{"compound": "scrutinyite-type SnO₂", "method": "DFT-r2SCAN", "maximum distance from Sn to its first-shell neighbors [angstrom]": 2.107}
{"compound": "Mg1 O6 Si2 Zn1", "space_group": "#146", "method": "DFT (LDA)", "direction-averaged hole mass mh (harmonic mean) [m0]": 2.137}
{"compound": "Mn3SnC", "space_group": "P-4m2", "experiment": "Mn3SnC (cubic antiperovskite, Pm-3m): saturation moment per atom = 0.234 μB (powder, 5 K, SQUID magnetization)", "method": "optB88-vdW", "total magnetic moment per atom [μ_B/atom]": 0.00}
{"compound": "tetragonal perovskite BaTiO₃", "method": "PET-MAD-S 1.6 (machine-learned potential)", "lowest ω_opt(Γ) (< 0 if imaginary) [cm⁻¹]": -150.2}
{"compound": "Mn2 S1 Te1", "space_group": "#156", "method": "optB88-vdW", "average volume per atom [A^3/atom]": 19.8}
{"compound": "HfSi3O8", "space_group": "P2", "system": "+0.75% biaxial strain in the (001) plane", "method": "DFT (LDA)", "remark": "doubtful", "direction-averaged hole mass mh (harmonic mean) [m0]": 2.140}
{"compound": "Se1 Zn1", "space_group": "#186", "system": "at the lattice parameters of ZnS", "experiment": "unstrained Se1 Zn1 (F-43m): band gap = 2.71 eV (direct)", "method": "HSE06@PBE", "computed bandgap energy [eV]": 3.15}
{"compound": "Al6 Co1 Rh1 Ru4", "space_group": "#99", "system": "under biaxial strain of +0.75% in the (001) plane", "method": "DFT-PBE", "average volume per atom [A^3/atom]": 13.5}
{"compound": "Mg5 S6 Zn1", "space_group": "#123", "method": "DFT-PBEsol", "bulk modulus K [GPa]": 82}
{"compound": "Er1 Sc1", "space_group": "#187", "method": "DFT-PBEsol", "ΔHf [eV atom⁻¹]": 0.05}
{"compound": "Al1 O4 P1", "space_group": "#82", "system": "under biaxial strain of -1% in the (001) plane", "method": "DFT-r2SCAN", "ΔE vs. the undeformed cell [meV atom⁻¹]": 0.329, "average in-plane stress (σxx + σyy)/2 (tensile > 0) [GPa]": -0.344}
{"compound": "Co6 Mn1 Pt1", "space_group": "#123", "system": "+2.25% shear, axes [001] and [100]", "method": "DFT-PBEsol", "remark": "not the ground state", "average nearest-neighbor distance [angstrom]": 2.461, "distance from manganese to the closest atom in its first coordination shell [angstrom]": 2.443, "maximum distance from Mn to its first-shell neighbors [angstrom]": 2.513}